- LuBr2Cl (P1): optB88-vdW calculated smallest direct gap 4.254 eV
- Cd2HfO4 (C2/m), (001) plane strained biaxially by +2.25%: LDA calculated smallest direct gap 1.815 eV
- Ca2BiNbO6 (C2/m): PBEsol calculated smallest direct gap 2.046 eV
- Tl2HSeBr (P2_1/m), +2.4% biaxial (001) strain at constant perpendicular cell length: PBEsol calculated smallest direct gap 1.468 eV
- Al4N3P (Pm), (001) plane strained biaxially by +1.5%: HISS calculated smallest direct gap 2.144 eV, energy relative to the unstrained cell 5.552 meV/atom, mean in-plane stress, positive in tension 4.771 GPa
- rubidium lithium sulfate (RbLiSO4) (F-43m), at the lattice parameters of CsLiSO4: rMGGAC calculated smallest direct gap 6.106 eV
- Ag2ScBO4 (I-4): CAM-B3LYP calculated smallest direct gap 6.153 eV
- Y4Al3GaO12 (P-1): B3LYP calculated smallest direct gap 7.456 eV
- KLaTi2O6 (Imm2): GW (G₀W₀@PBEsol) calculated smallest direct gap 3.633 eV
- Ag2GaBSe4 (I-4): HSE06 calculated smallest direct gap 1.936 eV
- ordered CaS0.5Te0.5 (R3m): HSE06 calculated smallest direct gap 3.142 eV
- aluminium oxide (Al2O3) (R3m), (0001) plane strained biaxially by +3%: PBEsol calculated smallest direct gap 3.456 eV [expt.: unstrained Al2O3 (sapphire, R-3c): band gap 9.0 eV]
- NaVOCl4 (C2), at the lattice parameters of NaTaOCl4: HSE06+D3(BJ) calculated smallest direct gap 2.528 eV
- Zn2GeSiAs4 (I-42m): HSE06 calculated smallest direct gap 0.514 eV, hole mass (harmonic mean over directions) 0.127 m_e
- LiSrP (P6_3/mmc), at the lattice parameters of LiBaP: N12-SX calculated smallest direct gap 1.534 eV
- K2Li2ZrSe4 (C2/m): PBEsol calculated smallest direct gap 0.798 eV
- GaBAs2 (R3m), (10-10) plane strained biaxially by +0.5%: LDA calculated smallest direct gap 0.367 eV
- magnesium hexafluorostannate (MgSnF6) (Fm-3m): MS1 calculated smallest direct gap 5.738 eV
- In4Se3S (R3m), +2% biaxial strain in the (0001) plane: HSE06+D3(BJ) calculated smallest direct gap 0.869 eV, energy relative to the unstrained cell 6.125 meV/atom, mean in-plane stress, positive in tension 1.736 GPa
- ilmenite-type zinc metasilicate (R-3): HISS calculated smallest direct gap 7.401 eV
- ZnScGaSe3Te (P1), on the lattice of ZnAlGaSe3Te: HSE12 calculated smallest direct gap 2.806 eV
- Pb3CdSSe3 (Imm2): HSE06 calculated smallest direct gap 1.583 eV
- LuScIn2N4 (Cmmm): PBEsol calculated smallest direct gap 0.287 eV
- MgCd2Zn2Se5 (I-4m2): HSE06 calculated smallest direct gap 2.021 eV
- tetragonal hafnium dioxide: v2-sregTM calculated smallest direct gap 4.883 eV [expt.: HfO2 (phase not stated): smallest direct gap 5.9 eV]
- ordered In0.8Ga0.2As (Imm2): r2SCAN calculated smallest direct gap 0.151 eV [expt.: In0.8Ga0.2As (alloy, F-43m): band gap 0.51 eV (film, 300 K, direct, epitaxial single crystal on (100) GaAs, n = 1e17 to 1e18 cm-3, electroreflectance)]
- MgCdZn4O6 (P3m1): HSE06 calculated smallest direct gap 1.805 eV
- InAl2PAs2 (I-4m2), uniaxial [110] strain of -3%: mBJ calculated smallest direct gap 1.946 eV
- LaPO3 (R3m): r2SCANh calculated smallest direct gap 4.800 eV
- PtSeS (P2/m): rVV10 (remark: doubtful: the gap is so narrow that the bands may be crossed or inverted) calculated smallest direct gap 0.567 eV
- Ba2TlNbO6 (Fm-3m): WC calculated smallest direct gap 2.493 eV
- digallium pentatelluride (Ga2Te5) (I4/m): WC calculated smallest direct gap 1.036 eV [expt.: Ga2Te5 (I4/m): smallest direct gap 1.36 eV (film, optical absorption corrected for scattering)]